Computed values

[N12] ZnY2GeN4 (I-42m): lowest q = 0 optical phonon frequency ν_opt (minus sign if imaginary) = 139.3 cm^-1
[PET-OMat-S (machine-learned potential)] InGeP (P3m1), +0.75% biaxial strain parallel to (0001): cell volume per atom = 26.0 Å³/atom
[GW (G0W0@PBEsol)] Li3Tl (Fm-3m): calculated Eg = 0.00 eV
[DD-RSH-CAM] C6HBr2N3O6 (C2), under 1.5 GPa: calculated Eg = 4.67 eV
[mBJ] AgGaP2Se6 (P-31c), +0.5% biaxial strain parallel to (0001): calculated smallest valence-to-conduction band gap at the same k-point = 1.405 eV; vs observed: unstrained AgGaP2Se6 (α, orthorhombic, Pbca): band gap = 2.6 eV
[GGA-PBEsol] HgIn4As4S (R3m): calculated Eg = 0.00 eV
[r2SCAN meta-GGA] AgNiS2 (P63/mmc), +2.25% biaxial strain parallel to (0001): lattice strain perpendicular to the (0001) planes = -0.948 %
[DFT-LDA] zirconium digermanide (ZrGe2) (P6222), using the TiGe2 cell parameters: N(E) within ~0.2 eV of EF = 0.404 states/eV per atom
[WC] CsClF2 (P63/mmc): E_form = -1.74 eV atom⁻¹
[HSE06 hybrid DFT] Pd12In3Sn (P4/mmm): cell volume per atom = 16.0 Å³/atom
[GGA-PBEsol] In2BiTe (P4/mmm): elastic stiffness c13 = 14.88 GPa, elastic stiffness c33 = 123.2 GPa, elastic stiffness c44 = 16.78 GPa, polycrystalline Poisson's ratio ν (Hill average) = 0.302
[HSE06 hybrid DFT] Ba2Au6AlTl5 (Pm) (remark: doubtful: it includes the strain energy of another functional's geometry): E_form = -0.37 eV atom⁻¹
[HSE06 hybrid DFT] ScCr2AlO6 (R3): calculated Eg = 4.45 eV
[HSE06+D3(BJ)] C4Br4S3 (P-1): cell volume per atom = 22.6 Å³/atom
[r2SCAN meta-GGA] Cu4MgSn (C2/m): crystal density = 7.660 g/cm³, ⟨dNN⟩ = 2.582 Å, length of lattice vector a = 9.008 Å, lattice parameter b = 3.385 Å, cell parameter along the c axis = 5.959 Å, cell angle beta (conventional cell) = 108.6 degrees
[mBEEF] Al4SnSiS2 (I-4): E_form = -0.39 eV atom⁻¹
[DD-RSH-CAM] YHCl2 (P63/mmc), +1% uniaxial deformation along [1-100], cell otherwise fixed: calculated smallest valence-to-conduction band gap at the same k-point = 6.589 eV
[GGA-PBEsol] MnZnF4 (P-1) (remark: not the ground state): cell volume per atom = 12.1 Å³/atom
[r2SCAN meta-GGA] TaNi3 (Pmmn), +2% uniaxial strain along [100]: cell volume per atom = 12.1 Å³/atom; vs observed: unstrained TaNi3 (Pmmn): volume = 12.34 Å³/atom (diffraction)
[rVV10] RhCuAl4 (C2/m): N(E) within ~0.2 eV of EF = 0.307 states/eV per atom
[r2SCAN meta-GGA] luzonite Cu3AsS4, under 4.5 GPa: median photon energy of the optical transitions = 2.454 eV
[r2SCAN+rVV10] VSn3S7Te (P3m1): total magnetic moment per atom = 0.09 μB/atom
[PET-OMat-S (machine-learned potential)] Sc2Ti2CrAl3 (I-4m2): cell volume per atom = 17.0 Å³/atom
[HSEsol] FeCo2Ni9 (P4/mmm), under 2 GPa: total magnetic moment per atom = 1.19 μB/atom